DFT results

cubic Mg2Si [Fm-3m], neutral silicon-on-magnesium antisite, 24-atom host supercell, Mg-rich regime by PET-OMat-S (machine-learned potential) -> E_form 1.99 eV
pyrite-type SnO2 [Pa-3] by PBEsol -> length of lattice vector a 5.113 Å, calculated density 7.488 g/cm³, average nearest-neighbor distance 2.088 Å, separation of the closest pair of atoms 2.088 Å [lab value: SnO2 (cassiterite, P42/mnm): density = 6.9 g/cm³ (average for mineral)]
BiInS3, Ge substituting for In in a sheet, 1 in 7 by HSE06@PBE (remark: doubtful) -> calculated largest gap near E_F 0.782 eV
monoclinic Ta2NbVN4 [Cm], neutral missing tantalum atom (site 1 of 2), cell size N_atoms = 24 by PBE -> average outward movement of the atoms coordinating the defect site 0.090 Å, maximum change in position of a host atom 0.142 Å
orthorhombic SnSi2Ge3 (100) [Pmn2_1], 6.2 Å slab, dangling bonds saturated with H by HSE06@PBE -> calculated band gap 2.11 eV
trigonal NbPt2Se6 [P-3m1] by LDA -> DOS within ~0.4 eV of E_F 0.362 states/eV per atom
rhombohedral GeSb2Se4 [R3m] by LDA -> average volume per atom 24.3 A^3/atom
orthorhombic HfNbZr2O8 [Fmm2], neutral niobium-on-zirconium antisite, 24-atom cell, μ_i = μ_i(pure element) by PET-MAD-S 1.6 (machine-learned potential) -> E_form 3.70 eV
TiTaW2 [Pmmm] by PBE -> DOS within ~0.4 eV of E_F 1.042 states/eV per atom
monoclinic Ni2GeSi [P2_1/m] by PET-OMat-S (machine-learned potential) -> average volume per atom 12.9 A^3/atom
monoclinic BaZrAl4SiGe3 [Pm] by PBE -> average volume per atom 21.8 A^3/atom
hexagonal HfZr (11-20) [P-6m2], d_slab = 7.9 Å by r2SCAN (remark: doubtful) -> DOS within ~0.2 eV of E_F 0.692 states/eV per atom
cubic Sr2ZrSnO6 [Fm-3m] by PBE -> calculated band gap 3.73 eV
HgSbSe2S, nanosheet by PBEsol+D3 -> ionization potential (IP) 5.54 eV
alpha-quartz SiO2 (0001) [P3_221], d_slab = 12.7 Å by PBE+D3(BJ) -> calculated smallest valence-to-conduction band gap at the same k-point 3.881 eV [lab value: bulk SiO2 (P42/mnm): optical gap = 8.75 eV (single crystal, 290 K, optical absorption threshold)]
ZnF2 [P6222] by r2SCAN -> electron effective mass 0.61 mₑ